Calculated properties

[AM05] RbPbGeO3F (P-6m2), same cell size and shape as CsPbGeO3F: calculated smallest direct gap = 3.186 eV
[HSE06@PBE] PbI2, two-dimensional structure, biaxial in-plane strain ε = -1%: calculated smallest direct gap = 3.585 eV
[r2SCAN+D3(BJ)] Ge6H14O5 (C2), external pressure of 3 GPa: calculated smallest direct gap = 3.858 eV
[CAM-B3LYP] Ag3AsO4 (R3c), uniaxially strained by +1% along [11-20]: calculated smallest direct gap = 4.640 eV; vs observed: unstrained Ag3AsO4 (P-43n): band gap = 1.55 eV (powder, diffuse reflectance)
[HISS] C6N6O3 (P21), external pressure of 4 GPa: calculated smallest direct gap = 4.233 eV
[DFT-LDA] Ba2Bi2O7 (C2/m), -1.2% biaxial strain parallel to (010): calculated smallest direct gap = 1.095 eV
[rev-vdW-DF2] SbGaO3 (P4mm): calculated smallest direct gap = 2.245 eV
[HSE06+D3] CF4 phase II: calculated smallest direct gap = 11.86 eV
[B1WC] LiZnCdGaSe4 (I-4), +2.25% biaxial strain in the (110) plane: calculated smallest direct gap = 2.196 eV
[MVS] α-AgGaO2 (R-3m), +0.75% biaxial strain in the (0001) plane: calculated smallest direct gap = 2.524 eV; vs observed: unstrained AgGaO2 (Pna21): band gap = 2.19 eV (powder)
[vdW-DF2] ordered Na0.25Li0.75AuBr2 (R-3m), +1.2% biaxial strain parallel to (0001): calculated smallest direct gap = 2.272 eV
[DD-RSH-CAM] K2InBiBr6 (R3): calculated smallest direct gap = 2.433 eV
[revTPSS] ordered W0.5Mo0.5Se0.5Te1.5 (P-6m2): calculated smallest direct gap = 0.384 eV
[revM06] 2H-SrNiO3, external pressure of 3 GPa: calculated smallest direct gap = 5.128 eV, median optical transition energy E_med = 7.780 eV
[SOGGA11-X] InCdGaF6 (P312): calculated smallest direct gap = 5.395 eV, median optical transition energy E_med = 10.96 eV
[HSE06@PBE] Zn4InAlO7 (P63/mmc): calculated smallest direct gap = 3.096 eV
[DFT-LDA] 2H-BaNiO3 (P63/mmc), +2% biaxial strain in the (0001) plane, other dimensions held: calculated smallest direct gap = 1.160 eV
[HSE06+D3(BJ)] ordered SnTe0.25S1.75 (P3m1), +3% biaxial strain parallel to (0001): calculated smallest direct gap = 1.713 eV
[DD-RSH-CAM] CsScS2 (P63/mmc), external pressure of 0.5 GPa: calculated smallest direct gap = 4.183 eV
[rev-vdW-DF2] Sn2HfGeO6 (R3): calculated smallest direct gap = 2.567 eV
[HSE] Pb4HgS3Se2 (I4/mmm): calculated smallest direct gap = 1.002 eV, median optical transition energy E_med = 3.281 eV
[HSE] KAgO2 (Pmmm), -3% biaxial strain parallel to (001): calculated smallest direct gap = 2.958 eV, hole effective mass (harmonic mean over directions) = 1.661 m0, strain energy Es = 13.75 meV per atom, mean in-plane stress σ∥ (positive = tensile) = -4.584 GPa
[GW (G0W0 from r2SCAN)] GaAlBAs3 (Cm): calculated smallest direct gap = 1.781 eV
[HSE] Pb2Mg2SSe3 (P4mm): calculated smallest direct gap = 1.450 eV